Calculated properties

According to TM, C2 Ca1 Co1 Cr1 in I-4m2 (magnetic configuration: parallel) (remark: doubtful) has a magnetic moment of 0.18 μB per atom. At the r2SCAN level, Co1 Ni1 in R-3m shows a magnetic moment of 1.28 μB per atom. Experiment gives Co0.5Ni0.5 (alloy, fcc, Fm-3m) a saturation moment per atom of 1.173 μB (298 K). According to HSE06, Ba3 O9 Rh2 Sr1 in P-3m1 has a magnetic moment of 0.27 μB per atom. At the GAM level, Co1 Fe5 Ni1 in Cm (-4.5% biaxial strain in (100), no Poisson relaxation) shows a magnetic moment of 2.35 μB per atom. According to PBEsol+SOC, B2 CoFe in Pm-3m (uniaxial strain ε = +1.6% along [001]) has a magnetic moment of 2.24 μB per atom. Measurements on unstrained Fe0.5Co0.5 (Pm-3m) find a saturation moment per atom of 2.42 μB (magnetization). According to HSE06, Cr2 N4 Ti1 V1 in Pmmm (remark: doubtful) has a magnetic moment of 0.47 μB per atom. According to HSE06, MnAu3Ga in P21/m (spins ferromagnetic) has a magnetic moment of 0.91 μB per atom. According to M06-SX, PtNi3O6 in R3 (remark: not the ground state) has a magnetic moment of 0.40 μB per atom. At the HSE06 level, Al1 Mn1 Sn1 in P4/nmm (collinear uudd ordering) shows a magnetic moment of 0.00 μB per atom. According to r2SCAN+SOC, Cs1 F6 Fe1 in R-3m has a magnetic moment of 0.37 μB per atom. At the HISS level, HoNiBi in F-43m shows a magnetic moment of 1.17 μB per atom. According to r2SCAN+SOC, Cu1 F5 Fr2 in P4/mmm has a magnetic moment of 0.22 μB per atom.